Calculated properties

Y<sub>3</sub>ScSb<sub>4</sub> (Pm-3m) by PET-OMAD-S (machine-learned potential) → shear modulus (Hill average) 34.36 GPa, Young's modulus (Hill average) 86.84 GPa, highest zone-centre vibration of the computed cell 179.6 cm⁻¹, energy of mixing from YSb and ScSb in the Fm-3m structure 23.88 meV/atom, Poisson's ratio (Hill average) 0.264, longitudinal speed of sound in a polycrystal 4.229 km/s
Cd<sub>2</sub>HgS<sub>2</sub>Se (I-4m2) by PET-MAD-S 1.6 (machine-learned potential) → shear modulus (Hill average) 13.70 GPa, Young's modulus (Hill average) 37.87 GPa, elastic constant C11 78.58 GPa, elastic constant C12 34.76 GPa, elastic constant C13 48.55 GPa, elastic constant C33 62.02 GPa
ScAg<sub>2</sub>Ga (Fm-3m) by PET-OMAD-S (machine-learned potential) → shear modulus (Hill average) 16.24 GPa, Young's modulus (Hill average) 46.09 GPa, elastic constant C11 97.13 GPa, elastic constant C12 93.85 GPa, elastic constant C44 46.55 GPa, Poisson's ratio (Hill average) 0.419
wurtzite gallium nitride (P6<sub>3</sub>mc) by GGA-PBEsol → shear modulus (Hill average) 106.9 GPa, Young's modulus (Hill average) 269.9 GPa, elastic constant C11 345.0 GPa, elastic constant C12 129.6 GPa, elastic constant C13 93.99 GPa [experimental value: shear modulus 118 GPa, Young's modulus 294 GPa, C11 390 GPa (298 K), C12 145 GPa (single crystal, 300 K), C13 106 GPa (wurtzite, single crystal, bulk)]